Simulation summary

Calculations on Ba2ZrSnO6 (Fm-3m) with HSEsol yield a computed min. direct gap of 5.359 eV. In the lab, BaZr0.5Sn0.5O3 (alloy, Pm-3m) shows a band gap of 4.2 eV (UV-vis diffuse reflectance at room temperature). With PBE, we obtain for greenockite (CdS) a computed min. direct gap of 1.027 eV. In experiments on it, the band gap is 2.42 eV (hexagonal). With PBE+D2, we obtain for Al2S3 (R-3c) ((0001)-plane biaxial strain: +1%) a computed min. direct gap of 2.813 eV. When unstrained Al2S3 (α, P61) is measured, the band gap is 4.1 eV (300 K). With GW (G₀W₀@PBE), we obtain for AlB2N2As (Cm) (keeping the AlB2N2P lattice) a computed min. direct gap of 2.241 eV. With WC, we obtain for CsO (Immm) ([001] axis strained uniaxially by +3%) a computed min. direct gap of 1.895 eV. With PBE0, we obtain for B6PN5 (P31m) a computed min. direct gap of 5.487 eV. With RPBE, we obtain for ScGaO3 (R3c) (keeping the ScInO3 lattice) a computed min. direct gap of 2.708 eV. With HSE06@PBE, we obtain for SrLa2SnO6 (P2_1/c) (P = 6 GPa) a computed min. direct gap of 3.656 eV. With B3LYP, we obtain for MgCdHg4O6 (P3m1) (remark: doubtful: the k-mesh, or the interpolation on it, may be too coarse) a computed min. direct gap of 0.507 eV. With PBEsol, we obtain for Ge3Si7 (R3m) a computed min. direct gap of 1.082 eV. Calculations on tetragonal BaO2 (I4/mmm) (+1.6% biaxial strain in the (100) plane) with PBE+D3(BJ) yield a computed min. direct gap of 2.334 eV. With PBE, we obtain for BaAg2ZrTe4 (Cmm2) (+2% uniaxial strain along [100]) a computed min. direct gap of 1.456 eV. Calculations on Sr2ZrSnO6 (I4/m) with HSE06@PBE yield a computed min. direct gap of 6.044 eV. With GLLB-SC, we obtain for ZnIn2Te4 (I-4) a computed min. direct gap of 1.702 eV. Experiment gives it a smallest direct gap of 1.87 eV (reflectivity). Calculations on Sc2GeHfO6 (R-3) (P = 3 GPa) with HSE06 yield a computed min. direct gap of 3.941 eV. With LAK, we obtain for CuAlTe2 (P3m1) ((0001) in-plane biaxial strain of -3%, no out-of-plane cell relaxation) (remark: doubtful: the gap is so narrow that the bands may be crossed or inverted) a computed min. direct gap of 0.029 eV. In experiments on unstrained CuAlTe2 (chalcopyrite, I-42d), the band gap is 2.06 eV (300 K). With HSE06@PBE, we obtain for WSSe (Pm) ((001) in-plane biaxial strain of -3.6%, no out-of-plane cell relaxation) a computed min. direct gap of 1.405 eV. Experimentally, WSSe (alloy, P63/mmc) has an optical gap of 1.77 eV (1 layer, micro-photoluminescence peak). Calculations on Hf3Si3N8 (P-6) with HSEsol yield a computed min. direct gap of 3.392 eV. With GW (G₀W₀@PBE), we obtain for MgScSe2I (I-4m2) a computed min. direct gap of 3.243 eV. With PW91, we obtain for MgSnN2 (R3m) (keeping the MgGeN2 lattice) a computed min. direct gap of 0.162 eV. Experimentally, unstrained MgSnN2 (alloy, Fm-3m) has a band gap of 2.3 eV. Calculations on Al3P2As (P3m1) (+2.4% biaxial strain in the (0001) plane, other dimensions held) with PBE0@PBE yield a computed min. direct gap of 3.519 eV. With LDA, we obtain for WMoSe2Te2 (P3m1) ((0001) in-plane biaxial strain of -1.5%, no out-of-plane cell relaxation) a computed min. direct gap of 1.212 eV. With HSE06@PBE, we obtain for Zn4Te3S (Cm) a computed min. direct gap of 1.497 eV. Calculations on cubic BP with AM05 yield a computed min. direct gap of 3.330 eV. In experiments on BP (F-43m), the smallest direct gap is 4.25 eV (film, photo- and electroreflectance).